Calculated properties

Crystal & Space group & System & Method & Remark & Result & experiment \\
\hline
ordered Ta$_{0.6}$Nb$_{0.4}$C & C2/m & - & MACE-MPA-0 (machine-learned potential) & - & G$_H$ 202.5 GPa; modulus of elasticity (Hill average) 512.3 GPa; Poisson's ratio ν$_H$ in the Hill approximation 0.265; longitudinal wave speed c$_L$ in a polycrystal 7.391 km s⁻¹; polycrystalline transverse sound velocity 4.179 km s⁻¹; θ$_D$ from the mean sound velocity 616.7 K & - \\
intermetallic CoPtAl$_2$ & P4/mmm & - & PET-OMat-S (machine-learned potential) & - & single-crystal elastic constant C44 99.53 GPa; Poisson's ratio ν$_H$ in the Hill approximation 0.381 & - \\
H$_8$InN$_4$Rb & P4/n & +1.5% biaxial strain in the (001) plane, other dimensions held & PBE & - & theoretical energy gap 2.6 eV & - \\
ordered LiTa$_{0.5}$Nb$_{0.5}$O$_3$ & R3 & -1.6% biaxial strain in the (0001) plane & PBEsol0 & - & theoretical E$_g$ (direct) 5.784 eV & - \\
Ge3Si3N8 & Cc & +3% biaxial strain in the (001) plane & HSE06@PBE & - & theoretical E$_g$ (direct) 3.999 eV & - \\
PtS2 & P63mc & on the lattice of SnS2 & PBE+D3(BJ) & doubtful & static dielectric constant ε$_0$ 13 & - \\
Pt2Si & I4/mmm & +3.6% biaxial strain in the (110) plane & vdW-DF & - & electronic DOS in a window of about ±0.2 eV centered on the Fermi energy 0.298 states/eV per atom; average Fermi velocity 9.459 10⁵ m/s; elastic strain energy 45.32 meV/atom; ⟨σ$_∥$⟩ (tension positive) 11.07 GPa & - \\
titanium monosilicide & R$\bar{3}$m & on the lattice of TiAl & PBE & - & electronic DOS in a window of about ±0.2 eV centered on the Fermi energy 0.892 states/eV per atom; average Fermi velocity 3.878 10⁵ m/s & - \\
calcium iron nickel boride (Ca$_3$Fe$_6$NiB$_2$) & R$\bar{3}$m & - & PBE & - & cell volume per atom 14 Å³/atom & - \\
indium gallium telluride (In$_2$GaTe$_3$) & - & isolated sheet, on the lattice of In2GaSe3 & HSE06@PBE & - & theoretical energy gap 1.4 eV & - \\
AsIn$_5$N$_2$Sb$_2$ & C2 & - & PBEsol & - & average distance from the In site to the atoms in its nearest-neighbour shell 2.206 Å & - \\
cubic perovskite lanthanum aluminium oxide & - & -1% biaxial strain in the (111) plane & PBE & - & cell volume per atom 11 Å³/atom & unstrained LaAlO3 (Pm-3m): volume 11.11 Å³/atom (diffraction) \\
intermetallic NiSn & Pnma & -0.75% uniaxial strain along [001] & PBEsol & - & electronic DOS in a window of about ±0.2 eV centered on the Fermi energy 0.286 states/eV per atom; elastic strain energy 0.107 meV/atom; uniaxial normal stress (compression negative) -0.307 GPa & - \\
S$_2$Se$_4$Sn$_3$ & P$\bar{3}$m1 & P-3m1 order with 33% unlike pairs & SevenNet-0 (machine-learned potential) & doubtful: it includes the strain energy of another functional's geometry & E − E(P3m1 ordering) -0.781 meV/atom & - \\
GeLi$_2$S$_4$Sr & I$\bar{4}$2m & -1.6% biaxial strain in the (001) plane & PBE & - & hole effective mass (harmonic mean over directions) 0.798 m0 & - \\
sodium tin oxide (NaSnO$_3$) & P4mm & - & PBEsol & doubtful: the average over energy may be far from the value at the Fermi level itself, and can even change the other way & electronic DOS in a window of about ±0.2 eV centered on the Fermi energy 0.999 states/eV per atom & - \\